Calculated properties

HSE06 predicts that NaLa2TlSe4 [No. 10] has a volume per atom of 30.9 Å^3/atom.

WC gives the Ga_{Al} defect in Ag5Al2 [No. 2] (sublattice concentration 1/8) a density of electronic states g(E) within roughly 0.4 eV on either side of the Fermi level of 0.277 states/eV per atom.

PBEsol predicts that the (010) Y3Ag2Si4 surface [No. 12] (8.4 Å slab) has a specific surface energy of 1.41 J/m^2.

r2SCAN gives a sheet of Ti2ZrMoSe8 a density of electronic states g(E) within roughly 0.4 eV on either side of the Fermi level of 0.271 states/eV per atom, a spin polarization near E_F of 53.34 % and a maximum site-projected spin moment of 1.639 μ_B.

HSE06 gives the (11-20) ZnInAsTe surface [No. 160] (8.6 Å slab) an average nearest-neighbor distance ⟨d_NN⟩ of 2.536 Å, a z_max − z_min of the slab's atomic positions of 7.075 Å and a minimum atomic pair distance r_min of 2.425 Å.

HISS+SOC predicts that the Sn_{Sb} defect in a sheet of Cu2Sb2S5 (sublattice concentration 1/8) (remark: doubtful) has a work function φ of 6.63 eV.

PBEsol gives Hg2GePbP4 [No. 82] an elastic tensor component C44 of 40.30 GPa, a Poisson's ratio (Voigt–Reuss–Hill average) of 0.302, a polycrystalline P-wave velocity of 3.924 km s⁻¹, a transverse elastic wave velocity in the polycrystal of 2.088 km s⁻¹ and a θ_D from the mean sound velocity of 239.6 K.

r2SCAN predicts that Sb substituting for Sn (site 2 of 3) in AuCu5Sn6 [P-3m1] (16.7% Sb) has a density of electronic states g(E) within roughly 0.4 eV on either side of the Fermi level of 0.343 states/eV per atom.

r2SCAN gives the neutral Va_{B} defect in HfRh3B [No. 221] (supercell size: 35 atoms) a mean outward relaxation of the nearest neighbours around the defect of -0.072 Å and a displacement d_max of the most displaced host atom of 0.122 Å.

r2SCAN predicts that the (001) K2VBr6 surface [No. 12] (11.8 Å slab) has a calculated E_g of 0.59 eV.

LDA gives Ni8Si7Ge [R3] (remark: doubtful: it includes the strain energy of another functional's geometry) a formation enthalpy of -0.45 eV/atom.

r2SCAN+SOC predicts that RaCd2P2 [No. 164] has a directional harmonic mean hole mass ⟨1/m_h*⟩⁻¹ of 0.194 mₑ.

r2SCAN predicts that the neutral Va_{Al} defect (site 1 of 6) in Al3PAsSb [No. 1] (48-atom supercell, referenced to the pure elements) (remark: doubtful) has a ΔE_f of 4.22 eV.

r2SCAN+SOC predicts that Nb substituting for Ti in TiTaWAl [F-43m] (1 in 8) (remark: doubtful) has a density of electronic states g(E) within roughly 0.4 eV on either side of the Fermi level of 0.657 states/eV per atom.

TASK gives a sheet of HfZrTaS6 [No. 8] (2 ML) a density of electronic states g(E) within roughly 0.2 eV on either side of the Fermi level of 0.290 states/eV per atom.

HSE06 predicts that the (11-20) CaZnAsH surface [No. 166] (4.1 Å slab) has a calculated smallest valence-to-conduction band gap at the same k-point of 2.802 eV.

HSE06 gives the (100) SrMnSb2 surface [No. 129] (8.7 Å slab) (remark: not the ground state) a calculated E_g of 0.00 eV.

PBEsol predicts that Zr2Ti4MoN7 [C2/m] has a θ_D from the mean sound velocity of 759.8 K.

r2SCAN predicts that Sc3As2S [No. 12] has a θ_D from the mean sound velocity of 472.0 K.

r2SCAN predicts that Ag substituting for Ga in Ta2GaC MAX phase [P63/mmc] (1 in 8) has a density of electronic states g(E) within roughly 0.4 eV on either side of the Fermi level of 0.342 states/eV per atom.

HSE06 gives the Cs_{Rb} defect (site 2 of 2) in Rb2Po3 [No. 9] (sublattice concentration 1/12) a calculated maximum bandgap in the neighbourhood of the Fermi energy of 0.679 eV and a calculated electronic gap between occupied and empty levels of 0.679 eV.

HSE06 gives the (11-20) diiron silicide surface [No. 164] (7.8 Å slab) (remark: doubtful: it includes the strain energy of another functional's geometry) a specific surface energy of 1.41 J/m^2.

HSE06 gives the Au_{Rh} defect (site 2 of 2) in RhSi2 [No. 12] (sublattice concentration 1/12) a substitution energy E_sub of 2.39 eV.

In the lab, SbTaO4 (Pna21) shows a band gap of 3.7 eV (powder, diffuse reflectance). r2SCAN predicts that SbTaO4 [Pnna] has a calculated maximum bandgap in the neighbourhood of the Fermi energy of 3.427 eV and a calculated electronic gap between occupied and empty levels of 3.427 eV.

HSE06 gives Cu7Zn2 [No. 189] a density of electronic states g(E) within roughly 0.2 eV on either side of the Fermi level of 0.190 states/eV per atom.

AM05 predicts that the (11-20) CsO3Cl surface [No. 160] (12.7 Å slab) has an electron affinity of 1.27 eV.

r2SCAN gives the (110) half-Heusler ZrIrAs surface [No. 216] (4.3 Å slab) a specific surface energy of 1.78 J/m^2.

PBEsol predicts that the Zn_{Ga} defect (site 3 of 7) in Ga7P5Sb2 [No. 8] (sublattice concentration 1/21) has a substitution energy E_sub of -0.09 eV.

PBEsol predicts that the (001) TiTa6W5 surface [No. 71] (13.6 Å slab) has a calculated E_g of 0.00 eV.

HSE06 predicts that a neutral Ge vacancy in a sheet of GeTe (36-atom cell) has a calculated maximum bandgap in the neighbourhood of the Fermi energy of 0.867 eV and a calculated electronic gap between occupied and empty levels of 0.000 eV.

r2SCAN+rVV10 predicts that Mn2SSe2 [No. 166] has an elastic tensor component C13 of 23.57 GPa, an elastic tensor component C33 of 41.97 GPa, an elastic tensor component C44 of 12.96 GPa, a maximum site-projected spin moment of 4.020 μ_B, an orbital part of the moment on the most strongly magnetic element of 0.013 μ_B and a Poisson's ratio (Voigt–Reuss–Hill average) of 0.284.

r2SCAN+rVV10 gives Ti substituting for Ta (site 1 of 2) in 6R-TaSe2 [R3m] (1 in 8) (remark: doubtful: the cells may differ in a second way, such as a distortion that only some of them made, so their differences needn't come from the stated change) a density of electronic states g(E) within roughly 0.4 eV on either side of the Fermi level of 0.515 states/eV per atom.